First-principles data

MnNi5 [Cmmm] was studied in SevenNet-l3i5 (machine-learned potential) (remark: without LO-TO splitting), where its maximum zone-center phonon frequency (no LO-TO splitting) equals 278 1/cm. Co6RuNi [Pmm2] was studied in DFT-LDA, where its density of electronic states g(E) within roughly 0.2 eV on either side of the Fermi level equals 1.213 states/eV per atom, its spin polarisation near the Fermi level equals -16.48 % and its max. atomic spin moment m_s equals 1.589 μB. Within DFT (PBEsol), HgAsP [R3m] is found to have a lowest zone-centre optic mode frequency (negative when imaginary) of 19.60 1/cm. HgTcF6 [C2/m] (+3.38% shear strain between [001] and [010]) was studied in r2SCAN+D3(BJ), where its nearest-neighbor distance averaged over all atoms equals 1.961 Å, its shortest F–neighbor distance in the first coordination shell equals 1.856 Å and its longest F bond length in the first coordination shell equals 1.948 Å. Fe2RuNi2Cu [C2] (spins parallel) was studied in vdW-DF2 (remark: doubtful), where its cell volume per atom equals 12.9 Å3/atom. Pb4GeSe2Te3 [I4mm] was studied in PET-OMat-S (machine-learned potential), where its formation energy from the elements equals -0.37 eV/atom. IrPb [P63/mmc] was studied in r2SCAN meta-GGA, where its density of electronic states g(E) within roughly 0.2 eV on either side of the Fermi level equals 0.445 states/eV per atom, its Fermi velocity averaged over the Fermi surface equals 6.714 10⁵ m/s, its isotropic shear modulus μ (Hill approximation) equals 50.14 GPa, its VRH-averaged elastic modulus E equals 134.6 GPa, its elastic tensor component C11 equals 174.4 GPa and its elastic tensor component C12 equals 110.3 GPa. Within SOGGA, a sheet of GeSeTe (+1% biaxial strain in its plane) is found to have a density of electronic states g(E) within roughly 0.2 eV on either side of the Fermi level of 0.522 states/eV per atom, a strain energy per atom of 1.824 meV atom⁻¹ and a mean in-plane 2D stress (positive = tensile) of 0.844 N/m. Within r2SCAN+rVV10+SOC, ScNb3C2P2 [P3m1] is found to have a cell volume per atom of 13.9 Å3/atom. InScN2 [P-3m1] (P-3m1 order with 50% unlike pairs) was studied in N12, where its cell volume per atom equals 13.8 Å3/atom. Within HSE06 hybrid DFT, BaCdNH [P63mc] is found to have a theoretical VBM–CBM gap of 2.01 eV. Within HSE06+BSE, urea (CH4N2O) [P-421m] (at 3 GPa) is found to have a lowest direct exciton binding energy of 2.177 eV, an optical gap (lowest bright exciton) of 5.743 eV and a refractive index at 589 nm including excitonic effects of 1.708. When CH4N2O (P-421m) at ambient pressure is measured, the refractive index is 1.484 (at 589 nm, in the basal plane, mineralogical optical data). AgIn3P2Te2 [P-4m2] was studied in PBEsol+D3(BJ), where its formation energy from the elements equals -0.11 eV/atom. Within r2SCAN meta-GGA, Ti5TaSb2 [P-4m2] (remark: doubtful: the average over energy may be far from the value at the Fermi level itself, and can even change the other way) is found to have a density of electronic states g(E) within roughly 0.2 eV on either side of the Fermi level of 1.481 states/eV per atom. Within SevenNet-0 (machine-learned potential), Nb5Al3C [P63/mcm] is found to have a formation energy from the elements of -0.42 eV/atom. Ca2In [I4/mmm] was studied in BEEF-vdW, where its Fermi velocity averaged over the Fermi surface equals 5.451 10⁵ m/s.